NbInF3 (space group Pm-3m) by vdW-DF3-opt1 → N(E) within ~0.2 eV of EF 1.255 states/eV per atom
Cu3Al (space group P63/mmc) by r2SCAN → N(E) within ~0.2 eV of EF 0.303 states/eV per atom
Ca3MgZn2N2As2 (space group Pm), at the lattice parameters of Ca3CdZn2N2As2 by PBEsol → median optical transition energy 3.530 eV
Y7In2Se3 (space group C2/m) by PBEsol → calculated bandgap energy 0.00 eV
wurtzite ZnTe (space group P63mc) by N12 → volume 28.2 A^3/atom [experiment: volume 27.59 Å³/atom (diffraction)]
C34H28N4 (space group C2/m), at 3 GPa by r2SCAN+D3(BJ) → a 18.46 Å, unit-cell parameter b 6.186 Å, unit cell dimension c 11.92 Å, calculated density 1.500 g cm⁻³, average nearest-neighbor distance 1.162 Å, distance from nitrogen to the closest atom in its first coordination shell 1.151 Å [experiment: C34H28N4 (C2/m): b = 6.837 Å (single crystal, 296 K, single-crystal X-ray diffraction, on the paper's own axes)]
CSe2 (carbon diselenide) (space group P42/mnm), under 3 GPa by optB88-vdW (remark: without LO-TO splitting) → highest phonon wavenumber at q = 0 (without LO–TO splitting) 1240 cm-1
TiCr2NbO8 (space group C222) by PBEsol → volume 11.3 A^3/atom
C14H4S12 (space group P-1) by r2SCAN+D3(BJ) → CBM effective mass 2.52 m₀
U2CoPtGa (space group Pmc21) by PET-OMat-S (machine-learned potential) → formation energy -0.41 eV/atom
Sc5Co4Pd (space group P4/mmm), biaxially strained by -1% in the (001) plane by MACE-MPA-0 (machine-learned potential) → volume 15.6 A^3/atom
ErSeBr (space group Pmmn) by HSE06+D3(BJ) (remark: not the ground state) → calculated bandgap energy 2.99 eV
C2H6Se6 (space group P21/c), uniaxially strained by -1% along [010] by HSE06+D3 → calculated minimum direct band gap 1.412 eV, strain energy per atom 0.091 meV/atom, σ (uniaxial, tension positive) -0.022 GPa
TiSn3S6Se2 (space group C2), under 1 GPa by r2SCAN → volume 23.2 A^3/atom
Co4NiPt4Cu (space group Cm), under 1.5 GPa by PBEsol → magnetic moment per atom 0.91 Bohr magnetons per atom
alpha-germanium(II) selenide, uniaxially strained by +0.75% along [010] by TM → CBM effective mass 0.26 m₀
BAl3P3As (space group P3m1) by PBEsol → elastic stiffness constant C13 47.59 GPa, elastic stiffness constant C33 220.4 GPa, elastic stiffness constant C44 36.73 GPa, Poisson's ratio (Hill) 0.280, empirically estimated Vickers hardness 6.988 GPa, longitudinal acoustic velocity (polycrystalline average) 7.271 km/s
Al2TaC2 (space group Immm), under 4.5 GPa by HSE06 → volume 11.6 A^3/atom
SrHOF (space group P63mc) by PBEsol → calculated bandgap energy 4.64 eV
Fe3Sn2 (space group R-3m), under 1.5 GPa by PBEsol → relative volume change -1.247 %
hcp nickel (space group P63/mmc) by LDA → magnetic moment per atom 0.60 Bohr magnetons per atom [experiment: Ni (fcc, Fm-3m): saturation moment per atom 0.6 μB]
Cs2AuBi (space group Cmcm), biaxially strained by +1.5% in the (100) plane by M11 → calculated minimum direct band gap 4.956 eV
FeMg6Ge2 (space group P-62m) by PBEsol → elastic stiffness constant C13 25.70 GPa, elastic stiffness constant C33 96.85 GPa, elastic stiffness constant C44 20.22 GPa, maximum site-projected spin moment 1.920 μB, Poisson's ratio (Hill) 0.265, longitudinal acoustic velocity (polycrystalline average) 5.299 km/s
Co3In2 (space group P-3m1) by RPA@PBEsol (remark: doubtful: it includes the strain energy of another functional's geometry) → formation energy 0.17 eV/atom